Computed values

C15 Laves phase TaV2, under biaxial strain of -0.8% in the (111) plane | r2SCAN | a-axis length 7.092 angstrom | D_calc 10.54 g/cm3 | average nearest-neighbour interatomic distance 2.640 angstrom | minimum first-shell distance around Ta 2.922 angstrom | first-shell Ta bond distance (max.) 3.110 angstrom | out-of-plane strain ε_⊥ for the (111) orientation 1.214 %; vs experimental value: unstrained TaV2 (MgCu2 type, Fd-3m): a = 7.16 Å (neutron diffraction)
LiSrN [P42/mmc] | r2SCAN | a-axis length 3.923 angstrom | c lattice constant 7.052 angstrom | D_calc 3.322 g/cm3 | average nearest-neighbour interatomic distance 2.187 angstrom; vs experimental value: a = 3.924, c = 7.085 Å
ordered Ta0.5Nb0.5W3 [P4/mmm] | r2SCAN | a-axis length 4.517 angstrom | c lattice constant 6.391 angstrom | D_calc 17.53 g/cm3 | average nearest-neighbour interatomic distance 2.766 angstrom
Pt2Mo-type VNi2 [Immm], under biaxial strain of -2.4% in the (001) plane | r2SCAN | a-axis length 2.443 angstrom | b-axis length 3.446 angstrom | c lattice constant 7.680 angstrom | D_calc 8.647 g/cm3 | average nearest-neighbour interatomic distance 2.443 angstrom | minimum first-shell distance around Ni 2.443 angstrom; vs experimental value: VNi2 (Immm): a = 2.559, b = 3.549, c = 7.641 Å (diffraction, on the paper's own axes)
MgAgCl3 [R-3] | r2SCAN | a-axis length 6.522 angstrom | c lattice constant 18.18 angstrom | D_calc 3.549 g/cm3 | average nearest-neighbour interatomic distance 2.527 angstrom | minimum first-shell distance around Cl 2.500 angstrom | first-shell Cl bond distance (max.) 2.634 angstrom
Bi2OS2 [P4/nmm] | HSE06+D3 | a-axis length 3.927 angstrom | c lattice constant 13.97 angstrom | D_calc 7.677 g/cm3 | average nearest-neighbour interatomic distance 2.488 angstrom | minimum first-shell distance around O 2.327 angstrom | first-shell O bond distance (max.) 2.327 angstrom; vs experimental value: a = 3.961, c = 13.808 Å (powder XRD)
Zr2N2Se [P63/mmc], at 12 GPa | HSE06 | a-axis length 3.568 angstrom | c lattice constant 12.88 angstrom | D_calc 6.772 g/cm3 | average nearest-neighbour interatomic distance 2.247 angstrom | minimum first-shell distance around Se 2.825 angstrom | first-shell Se bond distance (max.) 3.131 angstrom; vs experimental value: Zr2N2Se (P63/mmc) at ambient pressure: a = 3.64, c = 13.164 Å
ordered PbCdS1.5Te0.5 [Pm], [010] axis strained uniaxially by +1.5% | r2SCAN | a-axis length 7.344 angstrom | b-axis length 4.363 angstrom | c lattice constant 7.621 angstrom | D_calc 5.873 g/cm3 | average nearest-neighbour interatomic distance 2.627 angstrom | minimum first-shell distance around Pb 2.747 angstrom
ordered Hf0.5Ti0.5SeTe [Pm], under biaxial strain of +1.5% in the (100) plane | r2SCAN+D3(BJ) | a-axis length 6.404 angstrom | b-axis length 3.813 angstrom | c lattice constant 6.604 angstrom | D_calc 6.585 g/cm3 | average nearest-neighbour interatomic distance 2.665 angstrom | minimum first-shell distance around Te 2.803 angstrom
lithium oxide [Fm-3m], [111] axis strained uniaxially by +3% | PBEsol | a-axis length 4.613 angstrom | D_calc 2.023 g/cm3 | average nearest-neighbour interatomic distance 1.981 angstrom | minimum first-shell distance around O 1.981 angstrom | first-shell O bond distance (max.) 2.046 angstrom | strain averaged over the two transverse directions -0.608 %; vs experimental value: unstrained Li2O (Fm-3m): density 2013 kg/m³ (298 K); unstrained Li2O (antifluorite, Fm-3m): a = 4.628 Å
Hf2TiS5Se [Cm] | r2SCAN+D3(BJ) | a-axis length 13.24 angstrom | b-axis length 3.585 angstrom | c lattice constant 8.604 angstrom | D_calc 5.450 g/cm3 | average nearest-neighbour interatomic distance 2.494 angstrom | ∠(a, c) of the conventional cell 106.0 °
CsMg4PAs2 [P4/mmm], at 4.5 GPa | r2SCAN | a-axis length 4.314 angstrom | c lattice constant 10.09 angstrom | D_calc 3.634 g/cm3 | average nearest-neighbour interatomic distance 2.710 angstrom | minimum first-shell distance around Cs 3.703 angstrom | first-shell Cs bond distance (max.) 4.314 angstrom
TaPd2 [Immm], under biaxial strain of +2.4% in the (001) plane | r2SCAN | a-axis length 2.943 angstrom | b-axis length 3.933 angstrom | c lattice constant 8.283 angstrom | D_calc 13.64 g/cm3 | average nearest-neighbour interatomic distance 2.757 angstrom | minimum first-shell distance around Ta 2.765 angstrom; vs experimental value: TaPd2 (Immm): a = 2.896, b = 3.79, c = 8.397 Å (diffraction, on the paper's own axes)
InSnSb [P3m1], [0001] axis strained uniaxially by -1.5% | r2SCAN | a-axis length 4.357 angstrom | c lattice constant 5.362 angstrom | D_calc 6.692 g/cm3 | average nearest-neighbour interatomic distance 3.022 angstrom | minimum first-shell distance around Sn 2.983 angstrom | first-shell Sn bond distance (max.) 3.180 angstrom
ordered Sn0.125Si0.875 [I-42m], at 2 GPa | r2SCAN | a-axis length 5.537 angstrom | c lattice constant 11.05 angstrom | D_calc 3.091 g/cm3 | average nearest-neighbour interatomic distance 2.365 angstrom | minimum first-shell distance around Sn 2.543 angstrom | first-shell Sn bond distance (max.) 2.543 angstrom
Li3SbS4 [I-42m] | HSE06 | a-axis length 5.648 angstrom | c lattice constant 10.93 angstrom | D_calc 2.580 g/cm3 | average nearest-neighbour interatomic distance 2.381 angstrom | average nearest-neighbor distance around S (CN = 4) 2.421 angstrom
IrNiCuAl3 [P4mm] | r2SCAN | a-axis length 2.944 angstrom | c lattice constant 8.784 angstrom | D_calc 8.622 g/cm3 | average nearest-neighbour interatomic distance 2.529 angstrom
In4NSb3 [Pmm2] | r2SCAN | a-axis length 4.334 angstrom | b-axis length 8.861 angstrom | c lattice constant 6.057 angstrom | D_calc 5.986 g/cm3 | average nearest-neighbour interatomic distance 2.504 angstrom | average nearest-neighbor distance around Sb (CN = 4) 2.820 angstrom
NaLiCuPS4 [I-4], +1.6% biaxial strain in the (001) plane | r2SCAN | a-axis length 6.097 angstrom | c lattice constant 8.449 angstrom | D_calc 2.672 g/cm3 | average nearest-neighbour interatomic distance 2.245 angstrom | minimum first-shell distance around Li 2.490 angstrom | first-shell Li bond distance (max.) 2.490 angstrom
tetragonal lanthanum oxyfluoride | r2SCAN | a-axis length 4.077 angstrom | c lattice constant 5.826 angstrom | D_calc 5.965 g/cm3 | average nearest-neighbour interatomic distance 2.472 angstrom | average nearest-neighbor distance around La (CN = 8) 2.511 angstrom; vs experimental value: a = 4.091, c = 5.837 Å (γ, tetragonal PbFCl type); LaOF (phase not stated): density 6.02 g/cm³
MgAs2 [I4122], at 4 GPa | r2SCAN | a-axis length 7.689 angstrom | c lattice constant 4.524 angstrom | D_calc 4.325 g/cm3 | average nearest-neighbour interatomic distance 2.497 angstrom | minimum first-shell distance around As 2.450 angstrom | first-shell As bond distance (max.) 2.593 angstrom
RbTaSCl4 [C2] | PBEsol | a-axis length 11.62 angstrom | b-axis length 5.095 angstrom | c lattice constant 7.029 angstrom | D_calc 3.786 g/cm3 | average nearest-neighbour interatomic distance 2.458 angstrom | ∠(a, c) of the conventional cell 111.8 °
ordered Cd0.25Zn0.75S0.75Te0.25 [P3m1], [1-100] axis strained uniaxially by +0.75% | HSE06 | a-axis length 4.064 angstrom | c lattice constant 13.26 angstrom | D_calc 4.684 g/cm3 | average nearest-neighbour interatomic distance 2.417 angstrom | minimum first-shell distance around S 2.332 angstrom | first-shell S bond distance (max.) 2.548 angstrom
La6Sb3Se2S [C2/m], -3% uniaxial strain along [010] | r2SCAN | a-axis length 14.17 angstrom | b-axis length 6.139 angstrom | c lattice constant 8.967 angstrom | D_calc 6.229 g/cm3 | average nearest-neighbour interatomic distance 3.070 angstrom | minimum first-shell distance around La 3.069 angstrom